We ran r²SCAN on InAgCdMgS4 (space group Cm) and found that its calculated band-gap energy is 0.85 eV.

When C10H4As2S2 (space group P2_1/c) is calculated with r²SCAN+D3(BJ), the electron band mass is 2.32 m_0.

Measurements on unstrained Sn (Fd-3m) find a band gap of 0 eV (at an unstated temperature). We ran GGA-PBEsol on elemental tin (space group Cmcm) (+3% equibiaxial strain in (001), other strain components zero) and found that its calculated band-gap energy is 0.00 eV.

We ran GGA-PBEsol on AlTi2Si2 (space group Immm) and found that its bulk modulus K is 143 GPa.

When Sc2SbS (space group R-3m) is calculated with vdW-DF3-opt1, the E_form is -1.53 eV/atom.

When Mo3V3Ge2 (space group Pmm2) is calculated with LDA, the calculated band-gap energy is 0.00 eV.

We ran PET-OMat-S (machine-learned potential) on Zn2Cu2RbAs3 (space group P-4m2) and found that its lowest Γ-point phonon frequency excluding acoustic modes (imaginary reported as negative) is 46.12 1/cm.

When AgPt2 (space group I4/mmm) is calculated with PET-OMat-S (machine-learned potential), the elastic modulus C44 is 57.80 GPa, the Poisson's ratio (Voigt–Reuss–Hill average) is 0.365, the aggregate compressional wave velocity VP is 3.797 km s⁻¹, the vt (polycrystal) is 1.753 km s⁻¹ and the elastic Debye temperature θD is 232.3 K.

Measurements on unstrained SrSiO3 (C2/c) find a volume of 14.87 Å³/atom (293 K, diffraction). When strontium metasilicate (space group Pm-3m) (ε_biax = -0.5% in the (001) plane) is calculated with HSE, the V/N is 9.7 Å3/atom.

We ran GGA-PBEsol on Sn2BiKO6 (space group R3) (at the lattice parameters of KBiTi2O6) and found that its optical absorption threshold at 10 per micron is 3.605 eV, its optical reflectance for 589 nm light is 16.58 %, its optical constant n at 589 nm is 2.374, its extinction coefficient k at 589 nm is 0.000, its optical constant n at 193 nm is 2.112 and its extinction coefficient k at 193 nm is 1.063.

When Au5Ag2 (space group R-3m) is calculated with PET-OMat-S (machine-learned potential), the E_form is -0.03 eV/atom.

We ran r²SCAN on VNb3O8F4 (space group Pmm2) and found that its hole effective mass (harmonic mean over directions) is 1.609 m_0.

We ran GGA-PBEsol on Cs3NbO8 (space group I-42m) (on the lattice of Rb3NbO8) and found that its elastic modulus C33 is 66.30 GPa, its elastic modulus C44 is 8.48 GPa, its Poisson's ratio (Voigt–Reuss–Hill average) is 0.374, its aggregate compressional wave velocity VP is 3.873 km s⁻¹, its vt (polycrystal) is 1.738 km s⁻¹ and its elastic Debye temperature θD is 229.2 K.

As measured, CrTe (NiAs type, P63/mmc) has an ordered moment of 2.45 μB (for Cr). As measured, CrTe (hexagonal, P63/mmc) has a magnetic anisotropy constant of -0.15 MJ/m³ (283 K, K1). We ran LDA on chromium(II) telluride (space group I-4m2) (remark: not the ground state) and found that its N(E) within ~0.4 eV of EF is 0.489 states/eV per atom, its largest atomic spin magnetic moment is 3.151 μB, its MAE (positive for easy axis) is 0.373 meV/atom, its uniaxial magnetocrystalline anisotropy constant Ku (positive for easy axis) is 2.487 MJ/m³ and its orbital moment of the most magnetic element is 0.019 μB.

We ran r²SCAN+SOC on Ga4Au2Sc3 (space group C2/m) and found that its N(E) within ~0.2 eV of EF is 0.448 states/eV per atom.

When Zn3SeTe2 (space group C222) (ε_biax = +0.75% in the (001) plane) is calculated with r²SCAN, the V/N is 24.3 Å3/atom.

We ran rVV10 on COS (space group R3m) (at 1 GPa) and found that its lowest Γ-point phonon frequency excluding acoustic modes (imaginary reported as negative) is 126.2 1/cm.

When ZnCu2Sc3 (space group P4/mmm) is calculated with SG4, the bulk modulus K is 91 GPa.

When Ge2Si7C (space group Imm2) ([010]–[100] shear strain: +4.5%) is calculated with HSE, the calculated direct gap Eg,dir is 0.392 eV.

We ran PET-OMAD-S (machine-learned potential) on chalcopyrite silver gallium diselenide ([110]–[001] shear strain: +2.25%) and found that its strain energy Es is 0.832 meV/atom and its tangential stress is 0.471 GPa.

When ordered CrSeCl0.5I0.5 (space group Pmm2) is calculated with r²SCAN+rVV10, the V/N is 24.4 Å3/atom.

When ordered MgP0.5Sb1.5 (space group Cmc2_1) is calculated with LDA (remark: doubtful: the gap is so narrow that the bands may be crossed or inverted), the calculated band-gap energy is 0.13 eV.

We ran BLYP on SnGePb4 (space group P-3m1) (remark: doubtful: it includes the strain energy of another functional's geometry) and found that its E_form is 0.14 eV/atom.

When Al5Ni2Co2Rh (space group P4/mmm) is calculated with HSE, the E_form is -0.73 eV/atom.